First-principles data

* Ga2NAs in P3m1, -1.2% biaxial strain in the (0001) plane: MACE-MPA-0+D3(BJ) (machine-learned potential) mean atomic volume 16.4 Å³ per atom
* Hg2SSe in P3m1: PET-OMat-S (machine-learned potential) lowest Γ-point phonon frequency excluding acoustic modes (imaginary reported as negative) 20.50 1/cm
* A15 V₃Si, P = 4 GPa: r2SCAN meta-GGA electronic DOS in a window of about ±0.2 eV centered on the Fermi energy 1.431 states/eV per atom
* rock-salt BaTe in Fm-3m: DFT (PBE) lattice parameter a 7.089 angstrom, density ρ 4.940 g/cm^3, average nearest-neighbor distance ⟨dNN⟩ 3.544 angstrom; vs experiment: a = 6.986 Å (NaCl type), density 5.13 g/cm³ (298 K)
* monoclinic NbScO₄ in #4, in the AlNbO₄ lattice: DFT (PBEsol) me* 1.85 m₀
* W₃S₅Se, nanosheet, uniaxial Δa/a0 = +2.25%, with a the shortest lattice vector: r2SCAN meta-GGA (remark: doubtful) ionisation energy 5.60 eV
* trigonal LiCsS₂ in #156: DFT-LDA me* 0.49 m₀
* WCr3O8 in Pm: r²SCAN+rVV10 (remark: doubtful: it includes the strain energy of another functional's geometry) E_form -2.22 eV per atom
* cubic GaP: PET-MAD-S 1.6 (machine-learned potential) mean atomic volume 20.2 Å³ per atom; vs experiment: volume 20.24 Å³/atom (diffraction)
* cubic NiSrK₂N₆O₁₂ in #202, P = 3 GPa: r2SCAN meta-GGA largest atomic spin magnetic moment 1.455 μB
* rhombohedral Tl₂Cs₂I₃Cl₃ in #160, (0001) in-plane biaxial strain of -0.5%: DFT (PBEsol) lattice parameter a 8.255 angstrom, lattice parameter c 20.20 angstrom, density ρ 4.853 g/cm^3, average nearest-neighbor distance ⟨dNN⟩ 2.987 angstrom, min. I–1NN distance 2.926 angstrom, maximum distance from I to its first-shell neighbors 3.298 angstrom
* 8H-ZnS, P = 2 GPa: DFT (PBEsol) ΔV/V0 -2.362 %
* monoclinic ZrHf₂CN₂ in #5: DFT (PBEsol) electronic DOS in a window of about ±0.4 eV centered on the Fermi energy 0.267 states/eV per atom
* orthorhombic W₃NbSe₈ in #25: r²SCAN+rVV10 (remark: doubtful: it includes the strain energy of another functional's geometry) E_form -0.68 eV per atom
* MgSiN2 in R-3m: HSE06@PBE calculated minimum direct band gap 6.651 eV; vs experiment: MgSiN2 (Pna21): smallest direct gap 6.35 eV (film, optical transmittance)
* orthorhombic BAl₃As₄ in #38, biaxially strained by +3% in the (100) plane, cell otherwise fixed: GLLB-SC me* 0.10 m₀
* trigonal B₃NP₂ in #156, +1.5% axial strain along [112̄0] at fixed cross-section: DFT (PBE) calculated minimum direct band gap 0.413 eV
* monoclinic TaSn₂LaO₆ in #12: DFT (PBEsol) density ρ 7.077 g/cm^3, average nearest-neighbor distance ⟨dNN⟩ 2.080 angstrom, lattice parameter a 9.854 angstrom, lattice constant b 5.692 angstrom, lattice parameter c 6.527 angstrom, interaxial angle β in the conventional cell 123.1 °
* Hf2NbN3 in P-3m1: revPBE electronic DOS in a window of about ±0.2 eV centered on the Fermi energy 0.325 states/eV per atom
* trigonal Al₂GaN₃ in #156, (0001) in-plane biaxial strain of +3%: PBE+D3(BJ) mean atomic volume 11.5 Å³ per atom
* rock salt CdTe in #225: PET-OMat-S (machine-learned potential) B0 42 GPa; vs experiment: bulk modulus 68.7 GPa (6-coordinate, high-pressure phase)
* tetragonal BiSbO₄ in #115, P = 15 GPa: r2SCAN meta-GGA mean atomic volume 11.7 Å³ per atom; vs experiment: BiSbO4 (C2/c) at ambient pressure: volume 12.86 Å³/atom (293 K, diffraction)
* rhombohedral HgSiSb₂ in #160: MACE-MPA-0 (machine-learned potential) mean atomic volume 32.3 Å³ per atom
* Sr3Zr2SnO9 in P4/mmm: DFT (PBE) elastic Debye temperature θD 548.1 K